* rocksalt NbN: PBEsol density of electronic states g(E) within roughly 0.2 eV on either side of the Fermi level 0.482 states/eV per atom, ⟨vF⟩ 8.530 10⁵ m/s
* TiZrPb2O6 (space group P4mm, no. 99), +1.5% axial strain along [100] at fixed cross-section: PBEsol theoretical minimum direct band gap 2.020 eV
* ordered Sc0.5Al0.5N (space group C2/m, no. 12): PBEsol formation enthalpy -1.58 eV atom⁻¹
* Pt3PO4F3 (space group R3, no. 146): vdW-DF-cx formation enthalpy -0.90 eV atom⁻¹
* CdGeSb2Te5 (space group P3m1), -2.25% biaxial strain in the (0001) plane: rev-vdW-DF2 E_strain 6.679 meV per atom, half-trace of the in-plane stress tensor (compression negative) -1.553 GPa
* ordered Ge0.125Sn0.875 (space group P-43m, no. 215), under uniaxial strain of -0.8% in the [110] direction: PET-OMat-S (machine-learned potential) E_strain 0.449 meV per atom, tension-positive uniaxial stress -0.480 GPa
* WV2C3 (space group P-62c, no. 190): PET-OMAD-S (machine-learned potential) polycrystalline shear modulus in the Voigt-Reuss-Hill approximation 200.6 GPa, Hill Young's modulus EH 494.5 GPa, elastic modulus C11 543.0 GPa, elastic modulus C12 146.6 GPa, elastic modulus C13 176.1 GPa, elastic modulus C33 724.3 GPa
* NiDySb (space group F-43m, no. 216): PBE magnetic moment 1.65 μB per atom
* CdHgCl2Br2 (space group P21/m), -1.6% uniaxial strain along [010]: PBE+D3(BJ) (remark: doubtful) hole effective mass (harmonic mean over directions) 1.298 m_0
* ZrSrO3 (space group P4mm, no. 99): HSE06@PBE theoretical minimum direct band gap 5.648 eV
* Rb2NaCrF6 (space group Fm-3m): SevenNet-l3i5 (machine-learned potential) volume per atom 15.8 Å³ per atom; vs experiment: volume = 14.91 Å³/atom (diffraction)
* 1T-PtSe2 (space group P-3m1): optB88-vdW (remark: doubtful: it relaxed to a cell whose proportions differ from the given one's by over 8%) compression modulus 43 GPa